{"compound": "KNaO", "space_group": "Cmmm", "method": "PBE0", "theoretical band-gap energy [eV]": 2.7}
{"compound": "high-temperature hexagonal BaAl2O4", "method": "HSE06", "theoretical band-gap energy [eV]": 5.6, "experiment": "BaAl2O4 (P63): optical gap = 6.5 eV (roughly, at 10 K, by ultraviolet excitation spectroscopy, on a powder)"}
{"compound": "Ge4Sn2STe5", "space_group": "Cm", "method": "r2SCAN", "remark": "doubtful", "theoretical band-gap energy [eV]": 0.5}
{"compound": "TlI3", "space_group": "Pnma", "method": "PBEsol", "theoretical band-gap energy [eV]": 1.4}
{"compound": "(110)-oriented SrLa2Ag surface", "space_group": "P4mm", "system": "5.3 Å thick layer", "method": "HSE06", "theoretical band-gap energy [eV]": 0.0}
{"compound": "SbBO3", "space_group": "P-1", "system": "atomically thin sheet, 4 layers thick", "method": "rVV10", "theoretical band-gap energy [eV]": 2.9}
{"compound": "(010)-oriented monoclinic double perovskite Sr2InNbO6 surface", "system": "5.8 Å thick layer", "method": "HSE06", "theoretical band-gap energy [eV]": 4.2}
{"compound": "Y4Zn3Sn", "space_group": "R-3m", "method": "r2SCAN+rVV10", "theoretical band-gap energy [eV]": 0.0}
{"compound": "CaMg5Pt6", "space_group": "Cmmm", "method": "HSE03", "theoretical band-gap energy [eV]": 0.0}
{"compound": "(001)-oriented MgHf4N5 surface", "space_group": "I4/m", "system": "8.9 Å thick layer", "method": "r2SCAN", "theoretical band-gap energy [eV]": 0.0}
{"compound": "MoReS3Te", "space_group": "Pm", "system": "atomically thin sheet, 2 layers thick", "method": "HSE06+D3(BJ)", "theoretical band-gap energy [eV]": 0.0}
{"compound": "V6Cr5In", "space_group": "Immm", "method": "HSE12s", "theoretical band-gap energy [eV]": 0.0}
{"compound": "ScMo2Al2In2", "space_group": "Imm2", "method": "HISS", "theoretical band-gap energy [eV]": 0.0}
{"compound": "FePd2Zn", "system": "slab cut parallel to the (110) plane, around 8 angstroms thick, outermost zinc swapped out for silver", "method": "HSE06", "theoretical band-gap energy [eV]": 0.0}
{"compound": "Au7Ag3", "space_group": "C2/m", "method": "PBEsol", "theoretical band-gap energy [eV]": 0.0}
{"compound": "Sn2TeS6", "space_group": "P-31m", "system": "sheet, 4 layers", "method": "r2SCAN+D3(BJ)", "remark": "doubtful: the cell may not be fully relaxed", "theoretical band-gap energy [eV]": 1.1}